Calculated properties

Ga2AlSbAs2 [Cm], (001) biaxial strain, ε = -2% by PET-MAD-S 1.6 (machine-learned potential) -> volume 24.1 Å³/atom
VSiC2 [P3m1] by DFT-r2SCAN -> volume 10.9 Å³/atom
InAl2As2Sb [P3m1] by PET-OMAD-S (machine-learned potential) -> volume 26.4 Å³/atom
ordered Cd0.5Zn0.5S [P3m1] by Stillinger-Weber (force field) -> volume 22.1 Å³/atom
YGa3 [Pm-3m] by PET-OMat-S (machine-learned potential) -> volume 19.8 Å³/atom
Li6CuZn [P-6m2] by DFT (LDA) -> volume 14.3 Å³/atom
ordered AlP0.75Sb0.25 [R3m] by GFN1-xTB (tight binding) -> volume 22.2 Å³/atom
VWO5 [I4mm] by DFT-PBEsol -> volume 16.5 Å³/atom
ordered NiGe0.5Si0.5 [Pmn2_1], (001) biaxial strain, ε = +1% by PET-OMat-S (machine-learned potential) -> volume 13.0 Å³/atom
clinoenstatite (magnesium metasilicate) [P2_1/c], +2.4% [100] uniaxial strain by DFT-PBEsol -> volume 10.5 Å³/atom [experimental value: unstrained MgSiO3 (P21/c): volume 10.45 Å³/atom (diffraction)]
CsCl-type TaMo by DFT-PBE -> volume 16.9 Å³/atom
ordered W0.5Mo0.5O3 [P4mm], (001) biaxial strain, ε = +1.5% by DFT-PBE -> volume 14.6 Å³/atom
Mn3Ru3In2C2 [P4mm] by DFT-PBEsol -> volume 12.7 Å³/atom
ordered Sn0.5Si0.5O2 [F-43m] by PW91 -> volume 22.8 Å³/atom
BaSrHf2O6 [P4/mmm], pressure: 5 GPa by DFT-PBE -> volume 14.2 Å³/atom
ordered AlAs0.5Sb0.5 [R3m] by DFT-PBE -> volume 26.7 Å³/atom
AuSbS2 [P3m1] by PET-MAD-S 1.6 (machine-learned potential) -> volume 26.2 Å³/atom
Pt2ZnCoO4 [P2/m] by DFT-PBEsol -> volume 10.6 Å³/atom
magnesium oxide (MgO) by DFT-PBEsol -> volume 9.4 Å³/atom [experimental value: volume 9.35 Å³/atom (300 K, diffraction)]
MgZn5S6 [Cm] by DFT-PBE -> volume 20.7 Å³/atom
Ag5AuSn2 [Pmm2] by PET-OMat-S (machine-learned potential) -> volume 19.4 Å³/atom
BiSbNb2Cl16 [C2], +3% [010] uniaxial strain by PET-OMat-S+D3(BJ) (machine-learned potential) -> volume 29.2 Å³/atom
Cd3Zn3S5Se [P3m1] by PET-OMat-S (machine-learned potential) -> volume 23.7 Å³/atom
BiSbSe2I2 [P2_1/m] by PBE+D3 -> volume 33.8 Å³/atom
zinc silicon nitride (ZnSiN2) [P-6m2] by PBE+D3(BJ) -> volume 11.5 Å³/atom
HfPtS4 [P2/m], -4.5% uniaxial strain along [001] by MACE-MPA-0+D3(BJ) (machine-learned potential) -> volume 19.4 Å³/atom
NaLiBa2As2 [P-62m], (10-10) biaxial strain, ε = -3% by DFT-PBE -> volume 28.6 Å³/atom
ordered Pt2Ge0.5Si0.5 [P-6m2] by DFT-PBE -> volume 15.6 Å³/atom
Ru3RhCo2Al6 [Cm], (001) biaxial strain, ε = -1.2% by PET-OMat-S (machine-learned potential) -> volume 12.7 Å³/atom
Ca6MgTl [R-3m], -1.5% biaxial strain in the (0001) plane by DFT-PBEsol -> volume 32.3 Å³/atom
NbTiV2Si4 [Pmmm] by PET-MAD-S 1.6 (machine-learned potential) -> volume 13.9 Å³/atom
MoCo3 [Pm-3m] by SevenNet-0 (machine-learned potential) -> volume 11.6 Å³/atom [experimental value: MoCo3 (P63/mmc): volume 11.69 Å³/atom (diffraction)]